Calculated properties

| Crystal | Space group | System | Theory | Remark | Result | measured |
|---|---|---|---|---|---|---|
| tetragonal lanthanum cobalt boride LaCo2B2 | I4/mmm, No. 139 | +1% uniaxial strain along [001] | r²SCAN | - | volume per atom 13.3 Å³ per atom | - |
| Ba | Fm-3m | - | PBEsol | - | λe-ph 0.393; electronic mean free path at T = 300 K 4.804 nm | - |
| SrCaMg4Sb4 | C2/m | - | WC | doubtful | electron band mass 0.30 mₑ | - |
| chalcopyrite copper gallium selenide | - | - | PBEsol | - | crystallographic density Dx 5.616 g/cm³; mean distance to the closest neighbouring atom 2.397 Å; unit-cell parameter a 5.575 Å; cell length c 11.08 Å; average Ga-site bond length (4 nearest neighbors) 2.434 Å | density 5.56 g/cm³ (chalcopyrite), a = 5.6 Å (experimental value quoted from Hahn et al.) |
| 6H-SiC | P63mc | +1.5% uniaxial strain along [0001] | PBE+D3(BJ) | - | computed smallest direct gap 3.097 eV | unstrained SiC (cubic, F-43m): smallest direct gap 6.0 eV (300 K) |
| hexagonal ordered Hg0.5Zn0.5S | P6_3mc, No. 186 | - | PBEsol | - | incompressibility 67 GPa | - |
| B1 lanthanum monoselenide | - | - | PBE+D3(BJ) | - | volume per atom 27.5 Å³ per atom | volume 27.65 Å³/atom (diffraction) |
| antifluorite sodium selenide | - | -1.5% uniaxial strain along [001] | PBEsol | - | computed smallest direct gap 2.007 eV | - |
| cubic intermetallic Li2AuGa | F-43m, No. 216 | - | PBEsol | - | incompressibility 70 GPa | - |
| B2 YMg | Pm-3m | - | PBE | - | computed band-gap energy 0.00 eV | - |
| trigonal VNbCO | P3m1, No. 156 | - | PET-MAD-S 1.6 (machine-learned potential) | - | GH 84.61 GPa; VRH-averaged elastic modulus E 228.4 GPa; C11 403.5 GPa; C12 162.5 GPa; C13 162.0 GPa; C33 507.0 GPa | - |
| theta-TaN | P-6m2 | at 12 GPa | MS2 | - | volume per atom 10.4 Å³ per atom | TaN (P-6m2) at ambient pressure: volume 10.78 Å³/atom (diffraction) |
| delafossite AgInO2 | R-3m | +1.2% biaxial strain in the (0001) plane | PBEsol | - | volume per atom 14.9 Å³ per atom | unstrained AgInO2 (R-3m): volume 14.63 Å³/atom (diffraction) |
| MgZnO2 | Cm | - | rigid-ion Morse (force field) | - | mixing energy relative to ZnO and MgO in the P63mc structure 0.173 meV per atom | - |
| trigonal Mg3Sb2 (magnesium antimonide) | P-3m1, No. 164 | -3% biaxial strain in the (0001) plane | r²SCAN | - | volume per atom 25.0 Å³ per atom | unstrained Mg3Sb2 (P-3m1): volume 26.18 Å³/atom (diffraction) |
| Mg3ZnO4 | Pm-3m | - | PET-MAD-S 1.6 (machine-learned potential) | - | volume per atom 9.4 Å³ per atom | - |